{"compound": "cubic elemental silver", "space_group": "Fm-3m, No. 225", "experimental value": "longitudinal speed of sound = 3.6 km/s (approximate), transverse speed of sound = 1690 m/s (fcc), Debye temperature = 215 K (fcc)", "method": "GFN1-xTB (tight binding)", "longitudinal wave velocity of the polycrystalline aggregate [km/s]": 3.876, "speed of sound (shear waves, polycrystal) [km/s]": 1.525, "elastic-constant Debye temperature TD [K]": 193.2}
{"compound": "rock salt tin monoselenide", "experimental value": "SnSe (Pnma): transverse speed of sound = 1250 m/s (ultrasonic pulse echo); SnSe (phase not stated): Debye temperature = 210 K (80 K); SnSe (α, Pnma): longitudinal speed of sound = 2717 m/s, or 2.717 km/s", "method": "r2SCAN", "longitudinal wave velocity of the polycrystalline aggregate [km/s]": 4.012, "speed of sound (shear waves, polycrystal) [km/s]": 2.314, "elastic-constant Debye temperature TD [K]": 254.3}
{"compound": "cubic tin(II) telluride", "experimental value": "longitudinal speed of sound = 3250 m/s (ultrasonic pulse echo), transverse speed of sound = 1750 m/s (ultrasonic pulse echo), Debye temperature = 150 K (rock salt, 300 K)", "method": "LDA", "longitudinal wave velocity of the polycrystalline aggregate [km/s]": 3.738, "speed of sound (shear waves, polycrystal) [km/s]": 2.200, "elastic-constant Debye temperature TD [K]": 233.4}
{"compound": "cubic nickel orthotitanate", "space_group": "Fd-3m, No. 227", "method": "PET-OMat-S (machine-learned potential)", "longitudinal wave velocity of the polycrystalline aggregate [km/s]": 7.372, "speed of sound (shear waves, polycrystal) [km/s]": 3.820, "elastic-constant Debye temperature TD [K]": 578.9}
{"compound": "cubic TiCoAl2", "space_group": "Fm-3m, No. 225", "system": "fixed FeCoAl2 cell", "method": "MACE-MPA-0 (machine-learned potential)", "longitudinal wave velocity of the polycrystalline aggregate [km/s]": 8.429, "speed of sound (shear waves, polycrystal) [km/s]": 4.061, "elastic-constant Debye temperature TD [K]": 600.3}
{"compound": "cubic Ba2TiReO6", "space_group": "Fm-3m, No. 225", "method": "MACE-MPA-0 (machine-learned potential)", "longitudinal wave velocity of the polycrystalline aggregate [km/s]": 5.958, "speed of sound (shear waves, polycrystal) [km/s]": 3.204, "elastic-constant Debye temperature TD [K]": 447.6}
{"compound": "ReO3-type scandium trifluoride", "method": "r²SCAN+SOC", "longitudinal wave velocity of the polycrystalline aggregate [km/s]": 7.831, "speed of sound (shear waves, polycrystal) [km/s]": 4.122, "elastic-constant Debye temperature TD [K]": 538.9}
{"compound": "cubic InGaSb2", "space_group": "F-43m, No. 216", "method": "SevenNet-0 (machine-learned potential)", "longitudinal wave velocity of the polycrystalline aggregate [km/s]": 3.157, "speed of sound (shear waves, polycrystal) [km/s]": 1.549, "elastic-constant Debye temperature TD [K]": 161.0}
{"compound": "CuGaTe2", "space_group": "R3m", "experimental value": "CuGaTe2 (I-42d): longitudinal speed of sound = 3.817 km/s, transverse speed of sound = 2.115 km/s (polycrystal, ultrasonic pulse-echo), Debye temperature = 226.2 K (extrapolated to 0 K)", "method": "PBEsol", "longitudinal wave velocity of the polycrystalline aggregate [km/s]": 3.676, "speed of sound (shear waves, polycrystal) [km/s]": 1.821, "elastic-constant Debye temperature TD [K]": 203.1}
{"compound": "cubic Li2Sr", "space_group": "Fd-3m, No. 227", "method": "PET-OMat-S (machine-learned potential)", "longitudinal wave velocity of the polycrystalline aggregate [km/s]": 3.001, "speed of sound (shear waves, polycrystal) [km/s]": 1.151, "elastic-constant Debye temperature TD [K]": 122.0}
{"compound": "cubic hafnium oxysulfide", "space_group": "P2_13, No. 198", "method": "PET-OMAD-S (machine-learned potential)", "longitudinal wave velocity of the polycrystalline aggregate [km/s]": 5.098, "speed of sound (shear waves, polycrystal) [km/s]": 2.610, "elastic-constant Debye temperature TD [K]": 353.9}
{"compound": "cubic VNiSi", "space_group": "F-43m, No. 216", "method": "SevenNet-l3i5 (machine-learned potential)", "longitudinal wave velocity of the polycrystalline aggregate [km/s]": 7.726, "speed of sound (shear waves, polycrystal) [km/s]": 3.010, "elastic-constant Debye temperature TD [K]": 424.9}